DFT results

gaseous WO(NMe2) (name: (dimethylamido)oxotungsten) was studied in PBE0-D3(BJ)//ωB97X-D3(BJ) (remark: not checked against measurements; a ground state's spin is unsure), where its adiabatic ionization energy equals 7.24 eV, its adiabatic electron affinity equals 0.98 eV and its anion vertical detachment energy equals 1.06 eV.
Within r2SCAN-D4//ωB97X-D3(BJ), the gas-phase dissociative electron attachment e⁻ + WCl5(SMe2) → WCl4(SMe2)⁻ + Cl (remark: not checked against measurements) is found to have a thermochemical threshold energy at 0 K of 0.95 eV.
Within r2SCAN+rVV10//rev-vdW-DF2, Ru(C6H6)(chd) adsorbed on Ru(0001) precovered with 2.5 CN per nm² (1.59 nm² cell, chd: 1,3-cyclohexadiene) (remark: the same calculation in rev-vdW-DF2 missed its lab check on clean surfaces) is found to have an adsorption energy (negative if bound) of -2.47 eV and a change in adsorption energy from the clean surface (positive if weaker) of -0.32 eV.
initially bare Cu(110), after adsorbing 1.4 Br per nm² (0.72 nm² cell) was studied in r2SCAN+rVV10 (remark: from a provisional projection), where its mean Br-Cu ICOHP (added Br bonded to 2 Cu) equals -1.70 eV and its mean Br-Cu bond order ICOBI (added Br bonded to 2 Cu) equals 0.26.
An O atom (bonded to 2 In and 2 Zn at 2.04 to 2.17 Å) in amorphous In-Ga-Zn oxide (In:Ga:Zn = 1:1:2) (defect-free, quenched sample 1) was studied in HSE06 on r2SCAN geometries (remark: such values missed their lab check; a learned potential made the glass), where its quadrupole coupling C_Q of ¹⁷O equals -4.26 MHz.
gas-phase abstraction from WCl5 by atomic hydrogen to form WCl4 and HCl was studied in ωB97X-D3(BJ), where its W-Cl distance (reacting bond in the first reactant) equals 2.30 Å, its W-Cl Mayer bond order (reacting bond in the first reactant) equals 1.10 and its Hirshfeld charge on the W in the first reactant equals 0.51 e.
Within DD-PBE0 on HSE06 geometries, an aluminum–vacancy defect pair (AlSi–VC) in 4H-silicon carbide (4H polytype, charge 0, spin 1/2, on the hexagonal site of C and the quasi-cubic site of Si, about Cs symmetry, nucleus: C with 4 Si at 1.87 to 1.89 Å, 1.87 Å from the atom with the most spin) is found to have an isotropic ¹³C hyperfine coupling a of 17.4 MHz, an axial ¹³C hyperfine coupling b (A∥ = a + 2b) of 4.85 MHz and a net spin on the atom (in its Voronoi cell) of 0.051 electrons.
Within optB88-vdW//rev-vdW-DF2, the reaction Rh(Me-amd)* → Rh* + Me-amd* on Al/Rh-terminated RhAl(110) (Me-amd: N,N'-dimethylacetamidinate) (remark: this method puts whole depositions too far uphill) is found to have a reaction energy (each species adsorbed separately) of -0.11 eV.
Within DFT-r2SCAN, hafnium lead carbide MAX phase is found to have a lattice constant a of 3.369 Å and a lattice constant c of 14.598 Å. In experiments on Hf2PbC (P63/mmc), a = 3.358 Å (powder).
Within optB88-vdW, dicobalt hexacarbonyl tert-butylacetylene adsorbed on bare C54-TiSi2(001) (molecular adsorption, coverage 0.64 nm⁻²) (remark: not checked against measurements; partly dissociated, with a bond stretched by over 18%; the thin slab distorts; the surface is metastable, as it has a lower form) is found to have an adsorption energy (negative if bound) of -4.64 eV.
Within DFT-PBEsol, Ba-doped polar orthorhombic Hf0.5Zr0.5O2 (Pca2₁) with Ba on 6.25% of cation sites and charge-compensating vacancies on 3.12% of O sites (zero stress, single Hf15Zr15Ba2O62 SQS, homogeneous polarization switching via Pbcm, O ions crossing the cation planes) (remark: the same calculation in r2SCAN+rVV10 missed its lab check; real films switch at far lower fields) is found to have an intrinsic coercive field from the path's steepest slope (forward) of 16.4 MV/cm and an intrinsic coercive field from the path's steepest slope (backward) of 16.8 MV/cm.
monoclinic (P21/c) ZrO2 with Ge on 6.25% of the cation sites (clamped to the polar phase's (111) plane at +3% biaxial strain, in its own lowest orientation, one quasi-random Zr30Ge2O64 cell) was studied in r2SCAN+rVV10, where its density equals 5.908 g/cm³ and its effective polar phonon frequency equals 334 cm-1.
a TiO2/ZrO2 superlattice (rutile phase, (101) stacking) (P21/c phase, 2/1 cation-layer periodicity, no external stress) was studied in r2SCAN+rVV10 (remark: not checked against measurements; the rutile cell can't hold a distortion that may lower it), where its mean bond length of Ti equals 1.957 Å, its shortest bond of Ti equals 1.887 Å, its effective coordination number of Ti equals 5.8, its largest displacement of Ti from its ideal site equals 0.12 Å, its mean bond length of Zr equals 2.086 Å and its shortest bond of Zr equals 2.066 Å.
Within RPBE//rev-vdW-DF2, the reaction MeCpH* → (MeCp)* + H* on Al/Sc-terminated Al3Sc(111) (MeCpH: 1-methylcyclopentadiene) is found to have an activation barrier from the adsorbed reactant of 0.39 eV and an energy of the transition state relative to the gas-phase reactant of 0.37 eV.
Within transition-state theory on r2SCAN+rVV10, one He atom in Si3N4 (amorphous) (one amorphous cell, at its Si5N5 ring bottleneck, nearest atom 1.91 Å from the center in the gas-free matrix, minimum penetrant–matrix distance He–N 2.10 Å) (remark: not checked against measurements; a learned potential made the glass; uncertain by an order of magnitude or more; a real film may be far more permeable) is found to have a log10 of the permeability in mol/(m s Pa) (that cell's, dilute gas, 25 °C) of -39.8, a log10 of the permeability in mol/(m s Pa) (that cell's, dilute gas, 200 °C) of -30.1, a log10 of the permeability in mol/(m s Pa) (that cell's, dilute gas, 400 °C) of -25.2 and a log10 of the permeability in mol/(m s Pa) (that cell's, dilute gas, 900 °C) of -20.2.
Within ωB97M-V//r2SCAN+rVV10, the reaction Hf* + 2 Ga(CH3)3(g) → [2 Ga in Hf's place, with 2 CH3 adsorbed]* + Hf(CH3)4(g) at a top Hf atom (originally bonded to 6 O) on adsorbate-free m-HfO2(-111) (1.31 nm² slab cell) (remark: not checked against measurements) is found to have a reaction energy of the conversion of 3.20 eV.
An O atom (bonded to 3 In and 1 Zn at 2.05 to 2.32 Å) in non-crystalline In–Ga–Zn oxide with [In]:[Ga]:[Zn] = 2:1:2 (pristine, quenched model 1) was studied in LAK on r2SCAN geometries (remark: such values missed their lab check; a learned potential made the glass), where its quadrupole coupling C_Q of ¹⁷O equals -2.69 MHz.
the gas-phase silylation Rh(EtCp)(chd) + SiH4 → Rh(SiH3)(chd) + EtCpH (EtCpH: 1-ethylcyclopentadiene, chd: 1,3-cyclohexadiene) was studied in transition-state theory with Eckart tunneling on ωB97M-V//ωB97X-D3(BJ) (remark: not checked against measurements; part of the path wasn't followed, so the barrier may be higher), where its log10 of the rate constant in cm³ molecule⁻¹ s⁻¹ (100 °C, high-pressure limit) equals -33.4, its log10 of the rate constant in cm³ molecule⁻¹ s⁻¹ (200 °C, high-pressure limit) equals -28.0, its log10 of the rate constant in cm³ molecule⁻¹ s⁻¹ (300 °C, high-pressure limit) equals -25.2 and its log10 of the rate constant in cm³ molecule⁻¹ s⁻¹ (400 °C, high-pressure limit) equals -23.3.
Within transition-state theory on r2SCAN+rVV10, the reaction Si(OH)(OtBu)3 → C12H27O4Si* + H* (by O-H scission; Si(OH)(OtBu)3 = tris(tert-butoxy)(hydroxy)silane) on pristine Mo(110) (10 Pa gas pressure, 1.12 nm² cell) (remark: this method missed its lab check on sticking probabilities; crowded by its periodic images; the adsorbed molecule has a nearly broken bond; with estimated vibrations) is found to have a log10 of the net rate per site in s⁻¹, ignoring competing reactions (150 °C) of 4.2, a log10 of the net rate per site in s⁻¹, ignoring competing reactions (250 °C) of 4.2, a log10 of the net rate per site in s⁻¹, ignoring competing reactions (350 °C) of 4.1 and a log10 of the net rate per site in s⁻¹, ignoring competing reactions (450 °C) of 4.1.
Within r2SCAN-D4/SMD//B3LYP-D4, the aqueous cleavage of the Si-O bond of Si(OH)2-O in the ring Si(OH)2O(Si(OH)2O) (a cluster model of strained SiO2) by H3PO4 (3 further explicit waters, etchant at 1 mol/L, associative path) (remark: this method missed its lab check; the change with temperature is unreliable) is found to have a log10 of the Eyring rate per bond in s⁻¹ (80 °C, 1 mol/L of etchant) of 9.3 and a log10 of the Eyring rate per bond in s⁻¹ (160 °C, 1 mol/L of etchant) of 8.2.
Within scalar-relativistic ωB97M-V, an isolated pair of neutral Cd and W atoms (lowest electronic state found, spin-unrestricted) (remark: unlike r2SCAN's) is found to have a net number of unpaired spins (0.45 Å apart) of 0.00, a net number of unpaired spins (0.5 Å apart) of 0.00, a net number of unpaired spins (1.1 Å apart) of 2 and a net number of unpaired spins (1.8 Å apart) of 4.
HCN adsorbed on Si-terminated NbSi2(10-12) was studied in rev-vdW-DF2 (remark: this method missed its lab check), where its adsorption energy (negative if bound) equals -2.18 eV and its formation energy (against CH4(g), NH3(g) and H2(g)) equals 1.03 eV.
Cl substituting for Zr in an off-center position in hexagonal Zr4Al3 (P6/mmm) (Zr site, Wyckoff position 2d) was studied in DFT-r2SCAN, where its relaxation volume (189-site supercell) equals 4.9 Å³, its distance from the defect atom to the nearest Zr atom equals 2.56 Å and its displacement of the Cl defect atom from the center of its site equals 1.05 Å.
Within r2SCAN-D4//ωB97X-D3(BJ), the ligand-exchange pathway from MoF6 + SiH2Cl2 to MoHF5 + SiHCl2F in the gas phase (remark: not checked against measurements) is found to have an activation enthalpy at 298 K (from separated reactants, singlet path) of 75.9 kJ/mol.
The band of the symmetric Ge-Si stretch of SiH2 bonded to two Ge (one mode per cell) at the reacting site after the step SiH2(g) → SiH2* (at neighbouring atoms of two dimers in one row (bare Ge and bare Ge)) on clean Si(001)-(2×1) surface (2.4 nm² per periodic cell) was studied in r2SCAN+rVV10 (remark: not checked against measurements; this method's intensities are noisy on Si and Ge, and weak ones by twofold or more; the product may have lower forms; less sure, as it couples to atoms that were held), where its infrared intensity (per cell, field normal to the surface) equals 0.3 km/mol.
An O atom (bonded to 2 Si at 1.66 Å with an angle of 138°; 1.7 Å from the defect's centre; 0.1 Å into the Si from the Si/SiO2 interface at the channel's lower face) at a Si dangling bond (backed by two Si and one O) (charge 0; spin moment 1 μB; 0.4 Å into the Si from the Si/SiO2 interface at the channel's lower face) in a stack of HfO2/N-incorporated SiO2 on (001) silicon was studied in HSE06 ΔSCF (remark: atoms' shifts narrowly missed their lab check; one small model of the interface; the mean of any spin-split line; includes this model's interface dipole), where its core-level O 1s binding-energy shift (relative to the mean line inside the amorphous SiO2 on the channel's upper face without the defect) equals -0.97 eV.
An ordered monolayer of the phosphonic acid C10H6F17O3P (R-PO(OH)2 → RPO3H* + H*, R = 1H,1H,2H,2H-perfluorodecyl, H* on a surface anion) on bare anatase TiO2(101) slab (2.07 molecules/nm², 2 per cell) was studied in optB88-vdW on rev-vdW-DF2 geometries (remark: not checked against measurements), where its reaction energy per molecule (from the uncoated surface and the gas, negative if favourable) equals -3.25 eV.
Within LAK on r2SCAN geometries, an In atom (neighbours O at 2.02, 2.03, 2.08, 2.29 and 2.44 Å; nearest metal In at 3.17 Å; 4.91 Å from the defect) at an O vacancy (charge +1; the missing O was bonded to 2 In, 1 Ga and 1 Zn; nearest metals In at 1.9 Å, Zn at 2.3 Å, In at 2.8 Å, Ga at 3.3 Å and Ga at 3.4 Å) in amorphous InGaZnO4 (cooled at 270 K/ps) (remark: not checked against measurements; a learned potential made the glass; it may ionize in a larger cell; the isotropic part lacks core polarization; this form is never the stable one in HSE06) is found to have an isotropic ¹¹⁵In hyperfine coupling of 120 MHz, a principal ¹¹⁵In hyperfine value (smallest in size) of 118 MHz, a principal ¹¹⁵In hyperfine value (middle in size) of 118 MHz and a principal ¹¹⁵In hyperfine value (largest in size) of 125 MHz.
Within optB88-vdW//rev-vdW-DF2, adsorbed H2 on Ir(111) with preadsorbed O at 9.7 atoms/nm² (slab cell with a surface area of 1.03 nm²) (remark: the same calculation in rev-vdW-DF2 missed its lab check on clean surfaces; the search may have missed a lower arrangement of the layer) is found to have an adsorption energy (negative if bound) of -0.10 eV and a change in adsorption energy from the clean surface (positive if weaker) of -0.04 eV.
the gas-phase dissociation Ta(NH2)5 → Ta(NH2)4 + NH2 was studied in PBE0-D3(BJ)//ωB97X-D3(BJ) (remark: not checked against measurements), where its bond dissociation energy at 0 K equals 3.46 eV.
Nb replacing Ga at the 180° (10-10) DW in wurtzite-phase GaN (zigzag IDB*, defect charge +2 e, 1 defect/99 Å² of domain wall) was studied in r2SCAN+rVV10 (remark: not checked against measurements; uncorrected for its images' field, which can attract the wall), where its binding energy to the wall (positive if they attract) equals 0.203 eV and its size of its energy difference between the two domains equals 0.000 eV.
Within DFT-PBEsol, a free-standing (111) nanofilm (thickness 1.4 nm) of cubic Co (cobalt) (Fm-3m) (at 300 K, for charge transport in the [1-21] direction in a slab of 7 atomic planes) (remark: not checked against measurements) is found to have a ballistic conductance per width (Fermi level shifted by -0.2 eV) of 20.4 G₀/nm, a ballistic conductance per width (Fermi level shifted by -0.1 eV) of 21.7 G₀/nm, a ballistic conductance per width (Fermi level shifted by +0.1 eV) of 23.3 G₀/nm and a ballistic conductance per width (Fermi level shifted by +0.2 eV) of 24.4 G₀/nm.